Calculated properties

crystal; symmetry; case; functional; remark; result; experiment
monoclinic MnScO3; P2_1/c; -; LDA; not the ground state; largest on-site spin moment 3.848 μ_B; MnScO3 (hexagonal YMnO3 type, P63cm): ordered moment = 4 μB (for Mn, approximate, neutron diffraction)
tetragonal ordered Hg0.2Zn0.8Te; I-4m2; (100) face, 4.4 Å film; r²SCAN; -; E_vac − E_VBM 5.32 eV; -
cubic Sn3U; Pm-3m; (111) face, 7.9 Å film; HSE06; not the ground state; "spin polarization near the Fermi level -2.70 %; largest on-site spin moment 2.510 μ_B"; -
rhombohedral barium bismuthate; -; -; vdW-DF2; -; calculated energy band gap 0.45 eV; -
L11 AgPd; R-3m; V_{Ag}^0, 32-atom cell; HISS; -; density of states N(E) averaged over approximately EF ± 0.4 eV 0.316 states/eV per atom; -
monoclinic Pb5Mg3S7Se; Cm; V_{S}^0 (site 5 of 7), 48-atom cell; HSE06; -; "calculated max. energy gap near EF 0.205 eV; calculated highest occupied to lowest unoccupied eigenvalue gap 0.000 eV"; -
monoclinic Bi2YLa5Te4; C2; -; r²SCAN; -; bulk modulus K 56 GPa; -
L12 MnNi3; Pm-3m; V substituting for Ni, 1 in 24; MACE-MPA-0 (machine-learned potential); -; substitution energy 0.04 eV; -
orthorhombic ordered In0.125Al0.875As; Pmm2; As_{Al}^0 (site 3 of 5), 32-atom cell, from the pure elements; r2SCAN+rVV10; -; E_f 2.63 eV; -
monoclinic ordered In2Se0.5S0.5; C2/m; -; BLYP; -; calculated energy band gap 0.00 eV; -
M-yttrium tantalate; -; Cd_{Ta}, 1 in 4; r²SCAN; -; "calculated max. energy gap near EF 3.522 eV; calculated highest occupied to lowest unoccupied eigenvalue gap 0.019 eV"; undoped YTaO4 (C2/c): band gap = 5.0 eV (transmittance)
rock-salt indium phosphide; Fm-3m; Cl_{P}, 1 in 16; r²SCAN; -; "length of lattice vector a 5.515 Å; avg. dopant–NN distance (6 neighbors) 2.892 Å; relative variation of the volume per atom 1.241 %"; -